Simulation summary

According to B3LYP, NaGe3P3 (Pmc21) (on the r2SCAN structure) has a calculated VBM–CBM gap of 2.25 eV. In experiments on NaGe3P3 (Pmc21), the optical gap is 2.06 eV (at an unstated temperature, by diffuse reflectance).
At the HSE06+D3 level, CsErZnSe3 (Cmcm) (remark: 4f levels left out) shows a calculated VBM–CBM gap of 2.97 eV. In the lab, it shows an optical gap of 2.56 eV (for the face normal to the 10.9 Å axis, at an unstated temperature, by optical absorption, on a single crystal).
At the B3LYP level, NaCl-type sodium hydride shows a calculated VBM–CBM gap of 5.49 eV.
According to HSEsol, zinc-blende beryllium sulphide has a calculated VBM–CBM gap of 3.90 eV. When BeS (F-43m) is measured, the band gap is 5.5 eV.
According to r2SCAN+D3, thallium arsenic selenide (Tl3AsSe3) (R3m) has a calculated VBM–CBM gap of 0.83 eV. In experiments on it, the band gap is 1.3 eV.
According to r2SCAN0, indium(III) arsenide (InAs) (cell and ions relaxed in r2SCAN+rVV10) has a calculated VBM–CBM gap of 1.21 eV. Measurements on InAs (F-43m) find a band gap of 0.35 eV (zincblende, 300 K).
According to DFT-PBE, beryllium telluride (BeTe) (F-43m) has a calculated VBM–CBM gap of 2.03 eV. Experimentally, it has a band gap of 2.7 eV (zincblende).
At the r2SCAN0 level, diindium tritelluride (In2Te3) (Imm2) shows a calculated VBM–CBM gap of 1.85 eV. As measured, In2Te3 (sphalerite, F-43m) has a band gap of 1.04 eV.
At the LAK level, zircon-type ytterbium orthophosphate shows a calculated VBM–CBM gap of 1.19 eV.
According to PBE0, neodymium sesquitelluride (Nd2Te3) (Pnma) (cell and ions relaxed in r2SCAN+rVV10) (remark: 4f levels left out) has a calculated VBM–CBM gap of 0.97 eV. Experiment gives Nd2Te3 (phase not stated) a band gap of 0.8 eV.
At the HSE06, corrected for spin-orbit coupling level, PbBiO2Cl (Cmcm) shows a calculated VBM–CBM gap of 2.97 eV. As measured, PbBiO2Cl (Cmcm) has an optical gap of 2.45 eV (at an unstated temperature, by diffuse reflectance, on a powder).
According to mTASK, ordered GaSn0.5Ge0.5S3 (Fdd2) (cell and ions relaxed in r2SCAN+rVV10) has a calculated VBM–CBM gap of 2.23 eV.